Computed values

Within r²SCAN, NeIr4P12 (Im-3) is found to have a volume of 15 Å³/atom. La2CCl2 (R-3m) was studied in r2SCAN+D4, where its volume equals 26 Å³/atom. Within r²SCAN, L12 Zr3Al is found to have a volume of 21 Å³/atom. Experiment gives it a volume of 21.18 Å³/atom (diffraction). Within r2SCAN+rVV10, Li2CrI6 (C2/m) is found to have a volume of 31 Å³/atom. PbInTe2 (R-3m) was studied in GGA-PBE, where its volume equals 33 Å³/atom. Within r²SCAN, NiGeS (Pca21) is found to have a volume of 15 Å³/atom. ZnSeO3 (P21/c) was studied in r²SCAN, where its volume equals 13 Å³/atom. Measurements on ZnSeO3 (Pbca) find a volume of 13.40 Å³/atom (diffraction). Within r2SCAN+rVV10, Cs2Hg3Sn2S8 (P-1) is found to have a volume of 29 Å³/atom. Zr2AsTe (P63/mmc) was studied in r²SCAN, where its volume equals 23 Å³/atom. K2SnO2 (P212121) was studied in r²SCAN, where its volume equals 22 Å³/atom. Within GGA-PBEsol, RbGaH4 (P4/nmm) is found to have a volume of 16 Å³/atom. NaAuTe (Cmme) was studied in r2SCAN+rVV10, where its volume equals 30 Å³/atom. Experimentally, NaAuTe (P63/mmc) has a volume of 25.54 Å³/atom (diffraction). Si7AsH7 (Pm) was studied in r2SCAN+rVV10, where its volume equals 17 Å³/atom. Within r²SCAN, Li3H2F (Cmcm) is found to have a volume of 9 Å³/atom. SrRh2Sb2 (I4/mmm) was studied in GGA-PBEsol, where its volume equals 22 Å³/atom. Within r2SCAN+rVV10, CsBaI3 (Pnma) is found to have a volume of 48 Å³/atom.